DFT results

| Crystal | Symmetry | Case | Method | Remark | Cell volume per atom [Å³/atom] | measured |
|---|---|---|---|---|---|---|
| CuHg2GaS4 | No. 82 | - | PET-OMAD-S (machine-learned potential) | - | 21.5 | - |
| Sn3Ge3S2Se2Te2 | No. 8 | - | DFT (PBEsol) | - | 25.0 | - |
| ordered SnS0.5Se0.5Te | No. 156 | -1% equibiaxial strain in (0001) | rVV10 | doubtful: it relaxed to a cell whose proportions differ from the given one's by over 8% | 28.5 | - |
| CaZn2AlSi | No. 44 | - | HSE06 hybrid DFT | - | 18.7 | - |
| ScNb2Si2 | No. 127 | - | DFT (PBEsol) | - | 16.1 | - |
| Y2ScCu3O6 | C2/m | - | MACE-MPA-0 (machine-learned potential) | - | 14.9 | - |
| lead zirconium oxide | No. 11 | at p = 16 GPa | DFT (PBEsol) | - | 12.3 | PbZrO3 (Pbam) at ambient pressure: volume = 14.25 Å³/atom (300 K, diffraction) |
| Ba2Cu3O5 | No. 65 | - | HISS | - | 14.8 | - |